DFT results

1. BaCaF4 (R-3m): SevenNet-0 (machine-learned potential) mean atomic volume 17.4 Å³ per atom
2. In2NP (P3m1), ε_biax = +1.6% in the (10-10) plane: DFT-r2SCAN mean atomic volume 20.7 Å³ per atom
3. In6As5N (P31m), ε_biax = +1.2% in the (0001) plane: PET-OMat-S+D3(BJ) (machine-learned potential) mean atomic volume 26.4 Å³ per atom
4. rutile titanium dioxide (P42/mnm), +2% axial strain in the [001] direction: PET-OMAD-S (machine-learned potential) mean atomic volume 10.4 Å³ per atom [measured: unstrained TiO2 (P42/mnm): volume 10.38 Å³/atom (diffraction)]
5. ordered AlP0.5As0.5 (P-4m2): GFN1-xTB (tight binding) mean atomic volume 21.4 Å³ per atom
6. Ge2Au2Te5 (P-3m1): r2SCAN+rVV10 mean atomic volume 25.2 Å³ per atom
7. ordered MoSi0.5Ge1.5 (Pm), P = 15 GPa: DFT-PBE mean atomic volume 14.5 Å³ per atom
8. corundum-type In2O3 (R-3c), +2% biaxial strain in the (0001) plane: DFT-PBEsol mean atomic volume 12.9 Å³ per atom [measured: unstrained In2O3 (R-3c): volume 12.61 Å³/atom (diffraction)]